When As2S5 (phase not stated) is measured, the formation enthalpy is -146 kJ/mol (298 K). orthorhombic arsenic pentasulfide (space group Fdd2, orthorhombic) was studied in r2SCAN, where its heat of formation equals -0.07 eV per atom.
Within r2SCAN, Zr5Al3N (space group P63/mcm) is found to have a heat of formation of -0.80 eV per atom.
HoFeCo (space group Imma) was studied in r2SCAN, where its heat of formation equals -0.14 eV per atom.
Within r2SCAN, triclinic Li5Ti8O16 (space group P1, triclinic) is found to have a heat of formation of -3.03 eV per atom.
Within r2SCAN, orthorhombic Ag6ZnSn (space group Pmm2, orthorhombic) is found to have a heat of formation of 0.02 eV per atom.
tetragonal ScPt5Al2 (space group I4/mmm, tetragonal) was studied in r2SCAN, where its heat of formation equals -1.15 eV per atom.
Sc3TaRu3 (space group R3m) was studied in r2SCAN, where its heat of formation equals -0.47 eV per atom.
Within r2SCANh, Ag2MgSiS4 (space group Pc) is found to have a heat of formation of -0.82 eV per atom.
In experiments on HfCo (Pm-3m), the formation enthalpy is -95 kJ/mol (experimental value quoted from Guo and Kleppa). Within r2SCAN, B2 HfCo (space group Pm-3m) is found to have a heat of formation of -0.41 eV per atom.
monoclinic CuMnGaSe3 (space group Cc, monoclinic) was studied in r2SCAN, where its heat of formation equals -0.68 eV per atom.
La3AgSnSe7 (space group P63) was studied in r2SCAN+rVV10, where its heat of formation equals -1.64 eV per atom.
tetragonal Hf2Ge (space group I4/mcm, tetragonal) was studied in r2SCAN, where its heat of formation equals -0.73 eV per atom.
Within r2SCAN, cubic ScRuZn2 (space group Fm-3m, cubic) is found to have a heat of formation of -0.27 eV per atom.
tetragonal PrScSi (space group I4/mmm, tetragonal) was studied in r2SCAN, where its heat of formation equals -0.70 eV per atom.
Within r2SCAN, Th2C (space group R-3m) is found to have a heat of formation of -0.26 eV per atom.
Within r2SCAN+rVV10, orthorhombic K2AgNbS4 (space group Fddd, orthorhombic) is found to have a heat of formation of -1.17 eV per atom.
Within r2SCAN+rVV10, orthorhombic Y2CuGe4 (space group Amm2, orthorhombic) is found to have a heat of formation of -0.65 eV per atom.
Y6In2C (space group Fm-3m) was studied in r2SCAN, where its heat of formation equals -0.53 eV per atom.
CaGaGe (space group P63/mmc) was studied in PBEsol, where its heat of formation equals -0.57 eV per atom.
orthorhombic Sr2Ga2O5 (space group Pbam, orthorhombic) was studied in r2SCAN, where its heat of formation equals -2.53 eV per atom.
orthorhombic CsLaHgTe3 (space group Cmcm, orthorhombic) was studied in r2SCAN+rVV10, where its heat of formation equals -1.26 eV per atom.
orthorhombic lanthanum gallate was studied in HSE06, where its heat of formation equals -2.80 eV per atom.
Within PBEsol, PbSb2O6-type calcium metaantimonate is found to have a heat of formation of -1.94 eV per atom.
tetragonal SrAg2SiS4 (space group I-42m, tetragonal) was studied in r2SCAN, where its heat of formation equals -1.02 eV per atom.
LiNbO2 (space group P63/mmc) was studied in vdW-DF3-opt2, where its heat of formation equals -2.60 eV per atom.
tetragonal ScTiVO4 (space group P41, tetragonal) was studied in r2SCAN+U, where its heat of formation equals -3.11 eV per atom.
cubic ZrNb2W (space group Fm-3m, cubic) was studied in r2SCAN, where its heat of formation equals 0.09 eV per atom.
Within r2SCAN, orthorhombic ScAsTe (space group Pnma, orthorhombic) is found to have a heat of formation of -1.10 eV per atom.
Within r2SCAN, hexagonal Zr5Sb3S (space group P63/mcm, hexagonal) is found to have a heat of formation of -1.06 eV per atom.
Within r2SCAN+rVV10, Nb6Co7 mu phase is found to have a heat of formation of -0.08 eV per atom.
Within r2SCAN, rhombohedral ordered Ba0.8Sr0.2O (space group R-3m, rhombohedral) is found to have a heat of formation of -2.79 eV per atom.
MgNi2O4 (space group I41/amd) was studied in r2SCAN+U, where its heat of formation equals -1.56 eV per atom.